Calculated properties

- triclinic In₄AlGaP₂Sb₄ (space group P1, no. 1): AM05 (remark: doubtful: it includes the strain energy of another functional's geometry) formation energy from the elements -0.14 eV atom⁻¹
- MgAlB4 (space group P6/mmm): r²SCAN N(E) within ~0.2 eV of EF 0.103 states/eV per atom
- monoclinic Lu₂BiAsO₈ (space group C2, no. 5), biaxially strained by +1.2% in the (001) plane: HSE06 (remark: doubtful: the cells may differ in a second way, such as a distortion that only some of them made, so their differences needn't come from the stated change) calculated band gap Eg 3.07 eV
- tetragonal W₂GaSi₃ (space group P4mm, no. 99): LDA formation energy from the elements -0.30 eV atom⁻¹
- K2NiF4-type Sr₂TiO₄, biaxially strained by +1.5% in the (110) plane: DSH calculated band gap Eg 4.67 eV; vs experiment: unstrained Sr2TiO4 (Ruddlesden-Popper n=1 layered perovskite, tetragonal, I4/mmm): band gap 3.33 eV (powder, UV-Vis diffuse reflectance)
- HfGe2 (space group Cmcm), +0.75% biaxial strain in the (001) plane: LDA N(E) within ~0.2 eV of EF 0.287 states/eV per atom
- tetragonal ordered Ga₀.₂Al₀.₈N (space group I4/m, no. 87), external pressure of 8 GPa: DD-r2SCANH calculated band gap Eg 5.76 eV
- monoclinic RbAgInF₆ (space group C2, no. 5): PBEsol Hill-averaged shear modulus GH 9.60 GPa, Young's modulus E in the Hill approximation 25.52 GPa, Poisson's ratio (Hill) 0.329, longitudinal wave velocity of the polycrystalline aggregate 3.049 km/s, transverse wave speed cT in a polycrystalline solid 1.539 km/s, ΘD (elastic) 191.8 K